First-principles data

| Compound | Symmetry | System | Method | Remark | Result | experiment |
|---|---|---|---|---|---|---|
| InGa4N3As2 | R3m | - | r²SCAN | - | density of states N(E) averaged over approximately E<sub>F</sub> ± 0.2 eV 0.097 states/eV per atom | - |
| CoCu2In2 | P3m1 | - | GGA-PBEsol | doubtful | maximum atom-resolved spin moment 0.472 μB | - |
| Y<sub>4</sub>ZrScZn<sub>6</sub> intermetallic | C2/m | - | GGA-PBEsol | - | density of states N(E) averaged over approximately E<sub>F</sub> ± 0.4 eV 0.914 states/eV per atom | - |
| W2MoCr | Fm-3m | - | r²SCAN | - | theoretical band gap 0.00 eV | - |
| Ga<sub>3</sub>In<sub>2</sub>P<sub>3</sub>O<sub>3</sub> | Pmm2 | - | GGA-PBEsol | - | min. optical phonon freq. at Γ (imag. as negative) -33.59 cm⁻¹ | - |
| Cu<sub>3</sub>AsSe<sub>4</sub> | P-43m | - | PET-OMat-S (machine-learned potential) | - | ΔH<sub>f</sub> -0.15 eV atom⁻¹ | Cu3AsSe4 (I-42m): formation enthalpy = -146.3 kJ/mol, or -0.1895 eV/atom (powder, 298 K, EMF) |
| ordered AlP<sub>0.5</sub>As<sub>0.5</sub> | P2<sub>1</sub>/m | - | GGA-PBEsol | doubtful | average electron effective mass 0.18 m_e | - |
| Y<sub>2</sub>SbO<sub>2</sub> | I4/mmm | - | HSE06 | - | atomic volume 19.5 Å³/atom | - |
| triclinic In₄AlGaAs₄Sb₂ | P1 | - | HSE06 | - | average electron effective mass 0.04 m_e | - |
| calcium nickel silicide (CaNiSi<sub>2</sub>) | P6<sub>3</sub>/mmc | - | MACE-MPA-0 (machine-learned potential) | - | K<sub>0</sub> 92 GPa | - |
| Zr2PdGa | P4/mmm | - | GGA-PBEsol | - | theoretical band gap 0.00 eV | - |
| indium nitride (In<sub>2</sub>N) | R-3m | - | r2SCAN+D3(BJ) | - | ΔH<sub>f</sub> 0.17 eV atom⁻¹ | - |
| tantalum phosphide (Ta<sub>2</sub>P) | P-62m | - | WC | - | density of states N(E) averaged over approximately E<sub>F</sub> ± 0.2 eV 0.470 states/eV per atom | - |
| TiPt<sub>5</sub> intermetallic | Cmmm | lattice parameters set to TiRu<sub>5</sub> values | r²SCAN | - | density of states N(E) averaged over approximately E<sub>F</sub> ± 0.2 eV 0.713 states/eV per atom | - |
| Mg<sub>2</sub>SrSi<sub>2</sub>O<sub>7</sub> | Imm2 | - | AK13 | - | average electron effective mass 0.53 m_e | - |
| GaIn3N4 | Pmn21 | - | GGA-PBEsol | doubtful: the gap is so narrow that the bands may be crossed or inverted | theoretical band gap 0.11 eV | - |
| AlSc<sub>2</sub>K<sub>3</sub>Sb<sub>3</sub>H<sub>3</sub> | R3 | - | PET-MAD-S 1.6+D3(BJ) (machine-learned potential) | - | ΔH<sub>f</sub> -0.55 eV atom⁻¹ | - |
| Hf<sub>3</sub>S<sub>2</sub>Se<sub>3</sub>Te | Cm | - | GW (G0W0 from r2SCAN) | - | theoretical minimum direct band gap 0.880 eV | - |
| cesium copper telluride (CsCuTe) | P-6m2 | - | PET-OMat-S (machine-learned potential) | - | min. optical phonon freq. at Γ (imag. as negative) 54.19 cm⁻¹ | - |
| WNbCSn | P-6m2 | - | r2SCAN+SOC | - | ΔH<sub>f</sub> -0.11 eV atom⁻¹ | - |
| Ti<sub>2</sub>Hf<sub>2</sub>CN<sub>3</sub> | P-3m1 | - | optB86b-vdW | - | atomic volume 10.8 Å³/atom | - |
| SrLaAgGe | F-43m | - | GGA-PBEsol | doubtful | density of states N(E) averaged over approximately E<sub>F</sub> ± 0.2 eV 0.441 states/eV per atom; average Fermi velocity 3.247 10⁵ m/s; ħω_p (directional average) 2.633 eV; bulk resistivity × MFP, directional mean 44.49 10⁻¹⁶ Ω m² | - |
| Hg<sub>3</sub>Se<sub>2</sub>Te | P3m1 | - | GGA-PBEsol | - | K<sub>0</sub> 47 GPa | - |
| spinel nickel germanate | - | -1% biaxial strain parallel to (001) | GGA-PBEsol | - | net magnetic moment μ 0.57 Bohr magnetons per atom | - |